Volume: calculated and measured

Cu3Au-type La3In
- experiment: 32.88 Å³/atom (diffraction)
- calculated, PBE: 32.72 Å³/atom
- calculated, SevenNet-0 (machine-learned potential): 32.67 Å³/atom
- calculated, PBEsol: 30.64 Å³/atom
- calculated, r2SCAN: 32.79 Å³/atom
- calculated, LDA: 30.53 Å³/atom

perovskite-type YRh3B (Pm-3m)
- experiment: 14.44 Å³/atom (diffraction)
- calculated, SCAN: 14.47 Å³/atom
- calculated, PBEsol: 14.29 Å³/atom
- calculated, PBE: 14.83 Å³/atom
- calculated, LDA: 14.02 Å³/atom
- calculated, r2SCAN: 14.56 Å³/atom

orthorhombic I
- experiment: 41.15 Å³/atom (100 K, diffraction)
- experiment: 42.63 Å³/atom (diffraction)
- calculated, PBE0: 48.99 Å³/atom
- calculated, r2SCAN: 44.17 Å³/atom
- calculated, HSE06: 48.56 Å³/atom
- calculated, LDA: 36.17 Å³/atom
- calculated, PBEsol: 39.66 Å³/atom

RbCu2TaSe4 (Ama2)
- experiment: 26.66 Å³/atom (diffraction)
- calculated, PBE: 28.14 Å³/atom
- calculated, r2SCAN+rVV10: 25.99 Å³/atom
- calculated, r2SCAN: 27.03 Å³/atom

LaTa3O9 (Pnma)
- experiment: 12.11 Å³/atom (diffraction)
- calculated, PBEsol: 12.08 Å³/atom
- calculated, r2SCANh: 12.12 Å³/atom
- calculated, MACE-MPA-0+D3(BJ) (machine-learned potential): 12.28 Å³/atom
- calculated, r2SCAN: 12.2 Å³/atom
- calculated, HSE06: 12.16 Å³/atom

BiSI (Pnma)
- experiment: 29.62 Å³/atom (diffraction)
- calculated, r2SCAN+rVV10: 33.95 Å³/atom
- calculated, rev-vdW-DF2: 33.99 Å³/atom
- calculated, HSE06+D3: 28.63 Å³/atom
- calculated, PBE: 35.08 Å³/atom

C4H7LiO2 (P21/c)
- experiment: 9.52 Å³/atom (298 K, diffraction)
- experiment: 9.15 Å³/atom (100 K, diffraction)
- calculated, r2SCAN+rVV10: 8.68 Å³/atom

B13N2 (R-3m)
- experiment: 7.00 Å³/atom (297 K, diffraction)
- calculated, r2SCAN: 7.162 Å³/atom
- calculated, PET-MAD-S 1.6 (machine-learned potential): 7.137 Å³/atom
- calculated, PBEsol: 7.114 Å³/atom
- calculated, r2SCAN-L: 7.167 Å³/atom
- calculated, MACE-MPA-0 (machine-learned potential): 7.082 Å³/atom

C7H11ClN2OS (C2)
- experiment: 10.41 Å³/atom (173 K, diffraction)
- calculated, r2SCAN+rVV10: 10.05 Å³/atom

σ-Ni2P2O7
- experiment: 10.42 Å³/atom (diffraction)
- experiment: 10.68 Å³/atom (diffraction)
- experiment: 10.71 Å³/atom (diffraction)
- experiment: 10.71 Å³/atom (diffraction)
- calculated, PBE+U: 10.72 Å³/atom
- calculated, r2SCAN+U: 10.4 Å³/atom
- calculated, r2SCAN+U+rVV10: 10.29 Å³/atom

K2GaP2 (P21/c)
- experiment: 29.16 Å³/atom (diffraction)
- calculated, r2SCAN+rVV10: 28.42 Å³/atom

CsThMo2O8Cl (P21/c)
- experiment: 18.84 Å³/atom (100 K, diffraction)
- calculated, r2SCAN: 19.35 Å³/atom

LiSr3Be3(BO3)3F4 (R3m)
- experiment: 11.13 Å³/atom (153 K, diffraction)
- calculated, r2SCAN: 11.4 Å³/atom

C18H10Cl2N2O2 (P-1)
- experiment: 11.19 Å³/atom (293 K, diffraction)
- experiment: 10.65 Å³/atom (diffraction)
- calculated, r2SCAN+rVV10: 10.15 Å³/atom

Ce3Ru4Al12 (P63/mmc)
- experiment: 17.14 Å³/atom (diffraction)
- calculated, r2SCAN: 17.05 Å³/atom

C4H6AgF6N2Sb (P21/c)
- experiment: 12.90 Å³/atom (100 K, diffraction)
- calculated, r2SCAN+rVV10: 12.01 Å³/atom